compound & space group & case & theory & volume [Å³/atom] & observed \\
\hline
In$_2$GaAlS$_6$ & Cm & +2% biaxial strain in the (010) plane & PET-MAD-S 1.6 (machine-learned potential) & 23.1 & - \\
CdSnMgO3 & Pmm2 & - & DFT-LDA & 16.6 & - \\
NbZrCN & R3m & - & GGA-PBEsol & 11.5 & - \\
Pd & Fm$\bar{3}$m & - & PET-OMat-S (machine-learned potential) & 15.3 & volume 14.71 Å³/atom (diffraction) \\
In$_2$Ga$_2$AlP$_5$ & Cm & - & PET-OMat-S (machine-learned potential) & 22.9 & - \\
MgZn$_6$Se$_7$ & R3m & +1.6% biaxial strain in the (0001) plane & GGA-PBE & 24.6 & - \\
Au$_3$CuSn$_4$ & C2/m & +1% biaxial strain in the (001) plane & r²SCAN & 22.1 & - \\
wurtzite BP & - & - & MACE-MPA-0+D3(BJ) (machine-learned potential) & 11.4 & BP (F-43m): volume 11.77 Å³/atom (diffraction) \\
SnSTe & P$\bar{6}$m2 & - & PBE+D3(BJ) & 25.2 & - \\
SnSSe & P2/m & - & PBE+D3(BJ) & 24.1 & - \\
W2C & Pbcn & +0.8% uniaxial strain along [001] & GGA-PBEsol & 12.3 & - \\
CsSnI$_2$Br & Imma & C2/m order & MACE-MPA-0 (machine-learned potential) & 46.6 & - \\